DFT (r2SCAN) run on hexagonal CoN₃Sr₃ in P6₃/m finished: calculated band gap = 0.27 eV
G0W0 with spin-orbit coupling run on Sb2O3 in Pccn finished: calculated band gap = 3.49 eV [observed: optical gap = 3.32 eV (taking the transition as direct, at an unstated temperature, by diffuse reflectance, on a powder)]
r2SCAN+rVV10 run on triclinic B₂O₆Zn₃ in P1̄ finished: calculated band gap = 3.46 eV
hybrid DFT (HSE06) run on Ag2SiO3 in C2/c finished: calculated band gap = 2.94 eV
r2SCAN+rVV10 run on CdZnSn2N4 in I-4 finished: calculated band gap = 0.14 eV
hybrid DFT (HSE06) run on orthorhombic CaGdLuO₄ in Pnma finished: calculated band gap = 4.95 eV
DFT (r2SCAN) run on orthorhombic CuIr₂La₃ in Pnma finished: calculated band gap = 0.00 eV
hybrid DFT (HSE06) run on rhombohedral B₂Cl₁₂O₆U₃ in R3̄ finished: calculated band gap = 2.94 eV
evGW0 run on monoclinic Hf₃S₁₂Sc₄ in C2/m finished: calculated band gap = 2.68 eV
hybrid DFT (HSE06) run on Hg2Cd3O4(OH)Cl in C2/m finished: calculated band gap = 2.00 eV
HSE06 with spin-orbit coupling run on GaAl2Sb3 in Imm2 finished: calculated band gap = 1.25 eV
r2SCAN+rVV10 run on rhombohedral MgSe₃Sn in R3̄ finished: calculated band gap = 0.67 eV
DD-r2SCANH with spin-orbit coupling run on cubic Ag₂F₆In₂S in Fd3̄m finished: calculated band gap = 1.88 eV
HSEsol run on orthorhombic As₃Mg₄N₉Zn₂ in Cmc2₁ finished: calculated band gap = 3.79 eV
hybrid DFT (HSE06) run on Cu2BeSiTe4 in Pc finished: calculated band gap = 1.31 eV
DFT (r2SCAN) run on orthorhombic Ho₃Ir in Pnma (remark: 4f levels left out) finished: calculated band gap = 0.00 eV
hybrid DFT (HSE06) run on changchengite (BiIrS) finished: calculated band gap = 1.43 eV
DD-RSH-CAM with spin-orbit coupling run on monoclinic Al₄As₁₁In₈Sb in Pm finished: calculated band gap = 1.15 eV
hybrid DFT (HSE06) run on orthorhombic BaNb₂O₆ in Pbcn finished: calculated band gap = 5.05 eV [observed: BaNb2O6 (C2221): band gap = 3.84 eV (powder, diffuse reflectance)]
DD-r2SCANH with spin-orbit coupling run on OsSi2P4 in P21 finished: calculated band gap = 1.42 eV
HSE06+D3 run on wurtzite CdTe finished: calculated band gap = 1.72 eV [observed: CdTe (P63mc): band gap = 1.47 eV (film, UV-Vis absorption)]
hybrid DFT (HSE06) run on cubic InLu₃O₆ in Ia3̄ finished: calculated band gap = 3.96 eV
an optimally tuned hybrid with spin-orbit coupling run on monoclinic As₄NbO₂₀Ta₃ in P2₁ finished: calculated band gap = 5.94 eV
DD-r2SCANH with spin-orbit coupling run on Ga2O3 in P-3m1 finished: calculated band gap = 3.63 eV [observed: Ga2O3 (β, C2/m): band gap = 4.85 eV]